Simulation summary

cubic chromium [Im-3m, No. 229] / DFT (r2SCAN) / max. atomic moment 2.51 μ_B / magnetization 0.00 T / spin polarization ratio at the Fermi energy (absolute value) 0.0 % / lowest energy among non-FM spin configurations, referenced to FM -260.3 meV per magnetic atom [expt.: ordered moment = 0.59 μB (for Cr)]
tetragonal Mg4Mn5V6O24 [I-4, No. 82] / r2SCAN+U / max. atomic moment 4.29 μ_B / magnetization 0.13 T / lowest energy among non-FM spin configurations, referenced to FM -4 meV per magnetic atom
hexagonal molybdenum trichloride [P6_3/mcm, No. 193] / r2SCAN+U+rVV10 / max. atomic moment 2.09 μ_B / magnetization 0.00 T / lowest energy among non-FM spin configurations, referenced to FM -144.5 meV per magnetic atom
monoclinic Na2NiCoO4 [P2/c, No. 13] / DFT (r2SCAN) / max. atomic moment 0.90 μ_B / magnetization 0.00 T / lowest energy among non-FM spin configurations, referenced to FM -4 meV per magnetic atom
cubic CsRbTc2Cl6 [Fm-3m, No. 225] / hybrid DFT (HSE06) / max. atomic moment 3.75 μ_B / magnetization 0.00 T / lowest energy among non-FM spin configurations, referenced to FM -219 meV per magnetic atom
orthorhombic NiFeVO4 [Imma, No. 74] / DFT (r2SCAN) / max. atomic moment 3.52 μ_B / magnetization 0.16 T [expt.: NiFeVO4 (spinel, Fd-3m): saturation moment per atom = 0.1 μB (0 K)]
wolframite-type FeVO4 [P2/c] / r2SCAN+rVV10 / max. atomic moment 3.74 μ_B / magnetization 0.00 T / lowest energy among non-FM spin configurations, referenced to FM -51 meV per magnetic atom [expt.: FeVO4 (P-1): ordered moment = 4.51 μB (for Fe, the largest of three sites, along the ellipse's major axis, at 2 K, by neutron diffraction)]
monoclinic Ta4V2N3 [C2/m, No. 12] / DFT (r2SCAN) / max. atomic moment 0.65 μ_B / magnetization 0.00 T / spin polarization ratio at the Fermi energy (absolute value) 0.0 % / lowest energy among non-FM spin configurations, referenced to FM -16 meV per magnetic atom
tetragonal LiFePdF6 [P4_2nm, No. 102] / DFT (r2SCAN) / max. atomic moment 3.99 μ_B / magnetization 0.33 T / lowest energy among non-FM spin configurations, referenced to FM 0.6 meV per magnetic atom
Na4MnOF4 [R3m] / r2SCAN+U / max. atomic moment 3.99 μ_B / magnetization 0.00 T / lowest energy among non-FM spin configurations, referenced to FM -150 meV per magnetic atom
CdMn3O6 [R3] / r2SCAN+U (remark: the magnetic order is undecided) / max. atomic moment 4.04 μ_B / magnetization 1.19 T / lowest energy among non-FM spin configurations, referenced to FM 1 meV per magnetic atom
orthorhombic NaMn23O48 [Cmmm, No. 65] / r2SCAN+U (remark: the magnetic order is undecided) / max. atomic moment 2.54 μ_B / magnetization 0.01 T / spin polarization ratio at the Fermi energy (absolute value) 48 % / lowest energy among non-FM spin configurations, referenced to FM -25 meV per magnetic atom
monoclinic CsCuMnF6 [C2/c, No. 15] / r2SCAN+U / max. atomic moment 3.26 μ_B / magnetization 0.00 T / lowest energy among non-FM spin configurations, referenced to FM -30 meV per magnetic atom
orthorhombic Ti3MnPt2Si3 [Amm2, No. 38] / DFT (r2SCAN) / max. atomic moment 2.65 μ_B / magnetization 0.13 T / spin polarization ratio at the Fermi energy (absolute value) 17 % / lowest energy among non-FM spin configurations, referenced to FM 11 meV per magnetic atom
cubic TiVZnGa [F-43m, No. 216] / DFT (r2SCAN) / max. atomic moment 2.48 μ_B / magnetization 0.76 T / spin polarization ratio at the Fermi energy (absolute value) 90 % / lowest energy among non-FM spin configurations, referenced to FM 50.6 meV per magnetic atom
tetragonal VCuZn2Ga2 [P4/mmm, No. 123] / DFT (r2SCAN) / max. atomic moment 0.52 μ_B / magnetization 0.06 T / spin polarization ratio at the Fermi energy (absolute value) 21 % / lowest energy among non-FM spin configurations, referenced to FM 1 meV per magnetic atom
trigonal Cu3MoCl6 [P31m, No. 157] / r2SCAN+U+rVV10 / max. atomic moment 2.13 μ_B / magnetization 0.00 T / lowest energy among non-FM spin configurations, referenced to FM -5 meV per magnetic atom
SrFe2Ge2 [I4/mmm] / DFT (PBE) / max. atomic moment 1.74 μ_B / magnetization 0.00 T / spin polarization ratio at the Fermi energy (absolute value) 0.0 % / lowest energy among non-FM spin configurations, referenced to FM -36 meV per magnetic atom
orthorhombic VBeB4 [Pmma, No. 51] / DFT (r2SCAN) / max. atomic moment 0.81 μ_B / magnetization 0.00 T / spin polarization ratio at the Fermi energy (absolute value) 0.0 % / lowest energy among non-FM spin configurations, referenced to FM -64.9 meV per magnetic atom
monoclinic CoMnO2(OH)2 [Pm, No. 6] / DFT (r2SCAN) / max. atomic moment 2.53 μ_B / magnetization 0.00 T / lowest energy among non-FM spin configurations, referenced to FM -88 meV per magnetic atom
BaCa2FeTe4I [I4/mcm] / DFT (PBE) / max. atomic moment 3.30 μ_B / magnetization 0.00 T / lowest energy among non-FM spin configurations, referenced to FM -111 meV per magnetic atom
cubic iron(III) fluoride [Pm-3m, No. 221] / r2SCAN+U / max. atomic moment 4.08 μ_B / magnetization 0.00 T / lowest energy among non-FM spin configurations, referenced to FM -175.4 meV per magnetic atom [expt.: FeF3 (R-3c): saturation magnetisation = 0.004 T (300 K); FeF3 (pyrochlore, Fd-3m): ordered moment = 3.32 μB (for Fe, neutron diffraction)]
tetragonal K2CoPdF6 [P4/mmm, No. 123] / r2SCAN+U / max. atomic moment 2.59 μ_B / magnetization 0.00 T / lowest energy among non-FM spin configurations, referenced to FM -214 meV per magnetic atom
monoclinic LiMnFeO4 [Cm, No. 8] / r2SCAN+U / max. atomic moment 3.89 μ_B / magnetization 0.00 T / lowest energy among non-FM spin configurations, referenced to FM -102 meV per magnetic atom
monoclinic NiCrSbO6 [C2/m, No. 12] / DFT (r2SCAN) (remark: the magnetic order is undecided) / max. atomic moment 1.43 μ_B / magnetization 0.38 T / spin polarization ratio at the Fermi energy (absolute value) 100 % / lowest energy among non-FM spin configurations, referenced to FM 3.7 meV per magnetic atom
rhombohedral LaMn2AsF4 [R3m, No. 160] / r2SCAN+U (remark: the magnetic order is undecided) / max. atomic moment 4.01 μ_B / magnetization 0.70 T / spin polarization ratio at the Fermi energy (absolute value) 47 % / lowest energy among non-FM spin configurations, referenced to FM 1 meV per magnetic atom
TiCrAl6 [P4/mmm] / DFT (r2SCAN) / max. atomic moment 2.70 μ_B / magnetization 0.22 T / spin polarization ratio at the Fermi energy (absolute value) 29 % / lowest energy among non-FM spin configurations, referenced to FM 3.6 meV per magnetic atom
Ba6Mo3O11 [Immm] / r2SCAN+U / max. atomic moment 1.22 μ_B / magnetization 0.00 T / spin polarization ratio at the Fermi energy (absolute value) 0.0 % / lowest energy among non-FM spin configurations, referenced to FM -83 meV per magnetic atom
monoclinic lithium vanadyl silicate [C2/m, No. 12] / r2SCAN+U / max. atomic moment 0.71 μ_B / magnetization 0.00 T / lowest energy among non-FM spin configurations, referenced to FM -1 meV per magnetic atom [expt.: Li2VSiO5 (P4/nmm): ordered moment = 0.63 μB (for V, 1.44 K, neutron powder diffraction)]
trigonal ZnNi4Mn7F24 [P312, No. 149] / r2SCAN+U / max. atomic moment 4.26 μ_B / magnetization 0.73 T / lowest energy among non-FM spin configurations, referenced to FM -30 meV per magnetic atom
brannerite-type UTi2O6 / DFT (PBE) / max. atomic moment 1.46 μ_B / magnetization 0.21 T / spin polarization ratio at the Fermi energy (absolute value) 100 % / lowest energy among non-FM spin configurations, referenced to FM 15 meV per magnetic atom
ZrVS2 [P63/mmc] / DFT (r2SCAN) / max. atomic moment 2.17 μ_B / magnetization 0.00 T / spin polarization ratio at the Fermi energy (absolute value) 0.0 % / lowest energy among non-FM spin configurations, referenced to FM -199.9 meV per magnetic atom